scheelite SrWO4 in I41/a, (101) surface, 14.8 Å film by PBEsol -> electron affinity 1.33 eV
TaTe₃ in P2₁/m, freestanding sheet, 2L by r²SCAN+D3(BJ) -> mean distance to the nearest neighbour 2.853 Å, height between the outermost atoms 16.46 Å, mean spacing of the layers 8.923 Å
ordered Ge₀.₂₅Si₀.₇₅ in P-4m2, P_Ge (site 1 of 2), 1/12 substitution by PET-OMat-S (machine-learned potential) -> substitution energy 0.05 eV
RbAg3Te2 in P-3m1, neutral Ag vacancy, 36-atom cell by HSE06 -> theoretical widest gap near the Fermi level 1.384 eV, theoretical gap between filled and empty levels 1.384 eV, net spin moment of the cell 1 μB, largest spin moment on one atom 0.280 μB
CaAu₆Ga₂ in P-31m, neutral Ca_Ga, pure-element reservoirs, 27-atom supercell by r2SCAN -> defect formation energy -0.83 eV
NaAsS₂ in Cc by HSE06 -> theoretical widest gap near the Fermi level 2.343 eV, theoretical gap between filled and empty levels 2.343 eV [expt.: NaAsS2 (P21/c): band gap 2.23 eV]
ordered Ga₀.₂Al₀.₈P₀.₈As₀.₂ in Cm, (0 1 0)-oriented surface, thickness t = 3.9 Å by PBEsol -> theoretical band gap 2.01 eV
Ni₂Ge in P6₃/mmc, Pd_Ni (11-fold site), 1/24 substitution by LDA -> substitution energy 0.37 eV